Simulation summary

[DFT-HSE06] tetragonal Y6PdPtAg4 in I4/mmm: calculated bandgap = 0.00 eV
[DFT-HSE06] ScPdNi4 in F-43m, -1.5% uniaxial strain along [110]: calculated bandgap = 0.00 eV
[DFT-HSE06] rhombohedral CoWF6 in R-3 (remark: doubtful): calculated bandgap = 1.80 eV
[DFT-HSE06] hexagonal SrZn5 in P6/mmm: calculated bandgap = 0.00 eV
[GW (G₀W₀@r2SCAN)] rhombohedral ZnAlAsSe in R3m, (0001) in-plane biaxial strain of -1.5%: calculated bandgap = 2.72 eV
[PBEsol+SOC] TiVGe in Pmm2: calculated bandgap = 0.00 eV
[DFT-HSE06] orthorhombic ordered Mg0.75Zn0.25O in Pmmm: calculated bandgap = 4.83 eV
[B3PW91] monoclinic SrCO3 (strontium carbonate) in P2_1/m: calculated bandgap = 6.81 eV
[DFT-HSE06] monoclinic Na2AgAuF4 in Pm (remark: doubtful): calculated bandgap = 0.41 eV
[DFT-PBEsol] monoclinic ordered In0.75Ga0.25Se0.25S0.75 in Pm, (001) in-plane biaxial strain of -1% (remark: doubtful: it relaxed to a cell whose proportions differ from the given one's by over 8%): calculated bandgap = 0.76 eV
[DFT-HSE06] tetragonal Cu2GaGe3 in P-4m2: calculated bandgap = 0.00 eV
[HSEsol] rock-salt silver iodide: calculated bandgap = 1.48 eV; vs experiment: AgI (phase not stated): band gap 2.8 eV (298 K)
[r2SCAN+D3(BJ)] monoclinic BiSb3Te6 in Pm: calculated bandgap = 0.40 eV; vs experiment: BiSb3Te6 (alloy, R-3m): band gap 0.17 eV (FTIR absorption edge)
[mBJ] BaSrZrS4 in P21/m, on the lattice of BaSrTiS4: calculated bandgap = 3.12 eV
[DD-RSH-CAM] orthorhombic LiMgInO3 in Imm2: calculated bandgap = 5.78 eV
[rMS-RPBEl] rhombohedral CdIn4P4Se in R3m: calculated bandgap = 0.76 eV
[MVS] monoclinic ordered InGaS2.5Se0.5 in C2, -4.5% [100] uniaxial strain (remark: doubtful: the run may have ended in a false, metastable or unconverged electronic or spin state): calculated bandgap = 1.39 eV
[rVV10] Mg2ScIn in P4/mmm: calculated bandgap = 0.00 eV
[HSE06+D3(BJ)] monoclinic Ta2CdCl6 in C2/m: calculated bandgap = 0.00 eV
[PBEsol+DMFT] monoclinic BiRhBr6 in C2: calculated bandgap = 1.36 eV
[WC] tetragonal PbZn3O4 in P-4m2: calculated bandgap = 0.42 eV
[HISS] monoclinic Mg3Nb2O8 in C2/m, -1.5% [001] uniaxial strain: calculated bandgap = 6.95 eV
[Hartree-Fock] SrSnTe2 in Cm: calculated bandgap = 5.22 eV
[DFT-PBEsol] AgIn2Sn2 in Fmm2: calculated bandgap = 0.00 eV